Simulation summary

With SCAN, we obtain for a Ba1 Si1(100) slab in Cmcm (9.9 Å film) a work function Φ of 2.79 eV. Calculations on a Cl-for-S substitution (Cl_S) in Mo1 S2 Se2 V1 in P-6m2 (12.5% Cl) with DFT-LDA yield a total magnetization of the cell of 0.000 Bohr magnetons and a max. atomic spin moment ms of 0.002 Bohr magnetons. With r²SCAN+rVV10, we obtain for a Ge1 Sb2 Se2 Te2(10-11) slab in R-3m (10.6 Å film) an ionisation energy of 4.63 eV. With DFT (PBE), we obtain for Mo1 N2 Ta1 in P6₃/mmc (remark: doubtful: the cell's symmetry or starting geometry may have kept it from a lower structure) a unit-cell edge length a of 2.906 angstrom and a lattice parameter c of 11.50 angstrom. With DFT (PBE), we obtain for an In1 P1(110) slab (12.5 Å film) an electron affinity (EA) of 3.78 eV. In the lab, the (110) surface of In1 P1 (F-43m) shows an electron affinity of 4.4 eV ((110) face, derived from the photoelectric threshold). With DFT (PBEsol), we obtain for a Co1 Ti1(110) slab in Pm-3m (6.2 Å film) (remark: doubtful) a mean nearest-neighbour distance of 2.461 angstrom, a slab thickness between the outermost nuclei of 4.282 angstrom and a minimum interatomic distance of 2.374 angstrom. Calculations on a neutral Os vacancy (V_Os) in pyrite-type OsSe₂ (24-atom cell, Os-rich) with r2SCAN meta-GGA yield a defect formation enthalpy ΔHf of 1.90 eV. Calculations on a Ru1 Ta2 W1(110) slab in P4/mmm (9.0 Å film) with r²SCAN+SOC yield a mean density of states in a window of roughly ±0.2 eV centred on EF of 0.795 states/eV per atom. With DFT (PBE), we obtain for Hf1 O6 Sn1 Sr2 in C2/m a calculated largest Eg near the Fermi energy of 4.132 eV and a calculated energy gap between occupied and unoccupied states of 4.132 eV. Calculations on C substituting for P (next to 3 Mn and 6 Ni) in MnNiP in P-62m (1 in 9) with DFT-LDA yield a mean density of states in a window of roughly ±0.4 eV centred on EF of 0.778 states/eV per atom, a spin polarization around the Fermi energy of -31.84 %, a total magnetization of the cell of 18.73 Bohr magnetons and a max. atomic spin moment ms of 2.303 Bohr magnetons. With DFT (PBEsol), we obtain for Co1 Ni1 in R-3m a volume per atom of 10.4 Å³ per atom. Calculations on a Zn-for-Li substitution (Zn_Li) in Ag3 I4 Li1 in P-43m (1 in 4) with DFT (PBEsol) (remark: doubtful: the moment doesn't fit the electron count, so bands are partly filled on this k-mesh) yield a total magnetization of the cell of 0.745 Bohr magnetons and a max. atomic spin moment ms of 0.202 Bohr magnetons. Calculations on a neutral Li interstitial in Zn2GeO4 in I-42d (28-atom cell) with mBJ yield a calculated largest Eg near the Fermi energy of 3.789 eV and a calculated energy gap between occupied and unoccupied states of 0.000 eV. When undoped Zn2GeO4 (R-3) is measured, the band gap is 4.68 eV. Calculations on the (001) surface of Cu2GaAlO4 in Pnnm (5.8 Å film) with HSEsol yield an electron affinity (EA) of 3.23 eV. With r2SCAN meta-GGA, we obtain for Al1 Ba1 Si1 in P-6m2 a unit-cell edge length a of 4.303 angstrom and a lattice parameter c of 5.210 angstrom. Calculations on P substituting for Te (site 1 of 2) in Cd6S3SeTe2 in P3m1 (1 in 6) with PBEsol+D3(BJ) (remark: doubtful) yield a total magnetization of the cell of 0.236 Bohr magnetons and a max. atomic spin moment ms of 0.096 Bohr magnetons. Calculations on a sheet of 1T-SnSe₂ (2 layers) with DFT-LDA yield an electron affinity (EA) of 5.63 eV. When SnSe2 (P-3m1) is measured, the electron affinity is 5.18 eV (n-type). Calculations on the (110) surface of NiCuAl2 in P4/mmm (4.1 Å film) with DFT (PBEsol) yield a work function Φ of 4.78 eV. With DFT (PBE), we obtain for Ag substituting for Cu in CuAlSiSe4 in C2 (1 in 6) a unit-cell edge length a of 7.819 angstrom, a b of 10.86 angstrom, a lattice parameter c of 8.041 angstrom, an average of the 4 shortest interatomic distances from the doping site of 2.615 angstrom and a ΔV_atom/V_atom of 1.432 %. Calculations on a C2 Si1 V1(11-20) slab in P3m1 (7.8 Å film) with DFT (PBE) (remark: doubtful: the gap is so narrow that the bands may be crossed or inverted) yield a calculated direct gap Eg,dir of 0.047 eV. With DFT (PBE), we obtain for a Ga-for-Au substitution (Ga_Au) in Au2 Cu1 Pd3 Sn6 in P-3m1 (25% Ga) a unit-cell edge length a of 4.242 angstrom, a lattice parameter c of 16.50 angstrom, an average of the 8 shortest interatomic distances from the doping site of 2.823 angstrom and a ΔV_atom/V_atom of 0.230 %. Calculations on a sheet of Ga2 Se1 Te1 in P-3m1 (1 layer) with PBE+D3(BJ) (remark: doubtful) yield an electron affinity (EA) of 3.82 eV. With PBE0@PBE, we obtain for SrSnO3 in Imma a calculated band-gap energy of 4.14 eV. When SrSnO3 (orthorhombic, Pnma) is measured, the optical gap is 3.88 eV (powder, UV-Vis reflectance). With DFT (PBE), we obtain for a Cs1 F2 Rb1(11-20) slab in R-3m (4.2 Å film) a mean nearest-neighbour distance of 2.671 angstrom, a slab thickness between the outermost nuclei of 2.239 angstrom and a minimum interatomic distance of 2.640 angstrom. With DFT (PBE), we obtain for a Ge1 Si1 Sn2(11-20) slab in P3m1 (4.3 Å film, hydrogen-capped) an electron affinity (EA) of 3.15 eV. With DFT (PBEsol), we obtain for a Ge-for-Bi substitution (Ge_Bi) in Ag1 Bi1 K2 Sb2 in P-4m2 (1 in 4) a substitution energy of -0.10 eV. Calculations on H2 Mg1 Ni1 in P4/mmm (under +1% of biaxial strain in the (001) plane (on the ordered crystal's own axes)) with DFT (PBE) yield a mean density of states in a window of roughly ±0.4 eV centred on EF of 0.178 states/eV per atom. With HSE06 hybrid DFT, we obtain for In2 N5 Sc3 in C2/m a calculated largest Eg near the Fermi energy of 2.567 eV and a calculated energy gap between occupied and unoccupied states of 2.567 eV. Calculations on Ti2SnO6 in C222 with DFT (PBE) (remark: doubtful) yield a direction-averaged hole mass mh (harmonic mean) of 2.795 m₀. Calculations on S1 Se1 Zn2 in P3m1 (under -3% of biaxial strain in the (0001) plane) with DFT (PBE) yield a calculated largest Eg near the Fermi energy of 1.345 eV and a calculated energy gap between occupied and unoccupied states of 1.345 eV. With DFT (PBE), we obtain for Sr2ZrSnO6 in Fm-3m an arithmetic mean of the Voigt and Reuss shear moduli of 87.42 GPa, a Hill-averaged Young's modulus of 218.1 GPa, a stiffness matrix element C11 of 287.2 GPa, a stiffness matrix element C12 of 72.41 GPa, a stiffness matrix element C44 of 76.16 GPa and a νH of 0.248. Calculations on a (110)-oriented surface of sinoite (Si₂N₂O) (18.8 Å film) with r2SCAN meta-GGA yield an electron affinity (EA) of 2.57 eV.